DFT results

With PET-OMAD-S+D3(BJ) (machine-learned potential), we obtain for trigonal CdSe (P3_221, trigonal) (remark: doubtful) a bulk modulus of 80 GPa. In experiments on CdSe (wurtzite, P63mc), the bulk modulus is 53 GPa.
With r²SCAN, we obtain for monoclinic HfSe8Zr3 (C2/m, monoclinic) (uniaxial [100] strain of +2.4%, laterally clamped) a mean distance to the nearest neighbour of 2.685 Å, a shortest distance from Zr to its first shell of neighbours of 2.674 Å and a longest distance from Zr to its first shell of neighbours of 2.965 Å.
Calculations on hexagonal MoNi6Si6 (P6/mmm, hexagonal) with r²SCAN (remark: doubtful) yield a density of states within about 0.4 eV of the Fermi level of 0.398 states/eV per atom.
With PBE, we obtain for trigonal Ni5Te8 (P-3m1, trigonal) (+1.6% biaxial (11-20) strain at constant perpendicular cell length) a density of states within about 0.4 eV of the Fermi level of 0.618 states/eV per atom, an energy relative to the unstrained cell of 4.250 meV/atom and a mean in-plane stress, positive in tension of 1.920 GPa.
Calculations on trigonal CoCu (P3m1, trigonal) (-0.75% biaxial strain parallel to (0001)) with WC yield a density of states within about 0.2 eV of the Fermi level of 0.708 states/eV per atom, a spin polarisation near the Fermi level of -51.19 % and a largest spin moment on one atom of 1.638 μB.
Calculations on orthorhombic Pb2Se2SnTe (Immm, orthorhombic) with MACE-MPA-0 (machine-learned potential) yield a lowest optical phonon at the zone centre (negative if imaginary) of -35.94 cm⁻¹.
With r²SCAN, we obtain for MgTi2O4 (Fd-3m) (-1% biaxial strain in the (001) plane) a density of 4.030 g/cm³, a mean distance to the nearest neighbour of 1.977 Å, a shortest distance from Ti to its first shell of neighbours of 2.051 Å, a longest distance from Ti to its first shell of neighbours of 2.058 Å and a strain normal to the (001) plane of 1.137 %. In the lab, unstrained MgTi2O4 (spinel, Fd-3m) shows a density of 4.05 g/cm³ (pycnometry).
Calculations on orthorhombic NbSi6V2 (C222, orthorhombic) with PBE yield an energy of formation of -0.49 eV per atom.
With PBEsol, we obtain for LaPb2NbO6 (Pmm2) (remark: doubtful) a hole mass (harmonic mean over directions) of 0.975 m_e.
With MACE-MPA-0 (machine-learned potential), we obtain for Zn4HgS5 (I-4m2) an elastic constant C44 of 39.37 GPa, a Poisson's ratio (Hill average) of 0.320, a longitudinal speed of sound in a polycrystal of 4.595 km/s, a transverse speed of sound in a polycrystal of 2.366 km/s and an elastic Debye temperature of 283.9 K.
Calculations on tetragonal Ag2LaNdO4 (I-4m2, tetragonal) with PBEsol yield an energy of formation of -2.15 eV per atom.
Calculations on triclinic BLaN2 (P-1, triclinic) (+1.5% biaxial strain parallel to (010)) with PBEsol yield an energy relative to the unstrained cell of 4.049 meV/atom and a mean in-plane stress, positive in tension of 3.542 GPa.
With r²SCAN, we obtain for AuCu3-type Ga3Lu a volume of 18.1 Å³ per atom. As measured, Ga3Lu (Pm-3m) has a volume of 18.11 Å³/atom (diffraction).
With PBE+U, we obtain for orthorhombic Cr2O7Sr4 (Cmce, orthorhombic) an energy of formation of -2.79 eV per atom.
With SCAN, we obtain for monoclinic CaCdMg2O4 (Cm, monoclinic) a theoretical smallest direct gap of 2.360 eV.
Calculations on orthorhombic Pb2S2SnTe (Immm, orthorhombic) (-1.5% biaxial strain parallel to (001)) with LDA yield an energy relative to the unstrained cell of 4.171 meV/atom and a mean in-plane stress, positive in tension of -1.717 GPa.
With PBE, we obtain for WMo3S6Se2 (Cm) (at 6 GPa) a theoretical band gap of 0.53 eV.
With PBEsol, we obtain for tetragonal CdS2Zn (P-4m2, tetragonal) an energy of formation of -0.70 eV per atom.
Calculations on tetragonal BiCa2O6Ta (P4/mmm, tetragonal) with r²SCAN yield an energy of formation of -2.33 eV per atom.
Calculations on hexagonal RuSiZr (P-62m, hexagonal) (-3% biaxial strain parallel to (0001)) with WC yield a density of states within about 0.2 eV of the Fermi level of 0.473 states/eV per atom.
With GLLB-SC, we obtain for tetragonal Ba2O6TiZr (P4/mmm, tetragonal) (remark: doubtful) a hole mass (harmonic mean over directions) of 1.814 m_e.
With LDA, we obtain for pyrargyrite (Ag3S3Sb) (+1.2% biaxial strain parallel to (0001)) (remark: doubtful: the gap is so narrow that the bands may be inverted) a hole mass (harmonic mean over directions) of 0.405 m_e.
Calculations on orthorhombic Cu3Ni (Cmmm, orthorhombic) (under 4.5 GPa pressure) with SCAN yield a theoretical band gap of 0.00 eV. In experiments on Cu0.75Ni0.25 (alloy, Fm-3m) at ambient pressure, the band gap is 0 eV (metallic, no gap).
Calculations on rhombohedral Al3O6Sc (R3, rhombohedral) (-1.5% biaxial (0001) strain at constant perpendicular cell length) with PBEsol yield a mean electron mass of 2.40 electron masses.
Calculations on orthorhombic SiZr (Cmmm, orthorhombic) with PBEsol yield a density of 5.648 g/cm³, a mean distance to the nearest neighbour of 2.734 Å, a lattice constant a of 3.888 Å, a lattice constant b of 4.694 Å, a lattice constant c of 3.844 Å and a mean distance from the Zr site to its 12 nearest neighbours of 2.938 Å. Experimentally, SiZr (phase not stated) has a density of 5.65 g/cm³ (X-ray density).
With LDA, we obtain for monoclinic Al3GaO8Zn2 (Cm, monoclinic) (-3% biaxial strain parallel to (010)) a mean electron mass of 0.33 electron masses.
Calculations on rhombohedral AlGaLa2O6 (R-3, rhombohedral) with SevenNet-0+D3(BJ) (machine-learned potential) yield a volume of 11.4 Å³ per atom.
Calculations on a sheet of CaH4ZnO4 (+0.5% biaxial strain in its plane) with GLLB-SC yield a mean electron mass of 0.59 electron masses.
With PBEsol, we obtain for tetragonal MoS6W (P4mm, tetragonal) a density of 3.391 g/cm³, a mean distance to the nearest neighbour of 2.206 Å, a lattice constant a of 6.295 Å, a lattice constant c of 5.835 Å and a mean distance from the S site to its first shell of neighbours of 2.265 Å.
With LDA, we obtain for trigonal Ga4SSeTe2 (P3m1, trigonal) (remark: doubtful: it includes the strain energy of another functional's geometry) an energy of formation of -0.40 eV per atom.
With r²SCAN, we obtain for a 2D form of PbSe (uniaxial strain of -1% in the sheet plane, transverse to the shortest primitive vector) an ionization potential of 4.55 eV.
Calculations on Zr2CO (Fd-3m) with PBEsol (remark: doubtful: it includes the strain energy of another functional's geometry) yield an energy relative to the R-3m order of -3.149 meV/atom.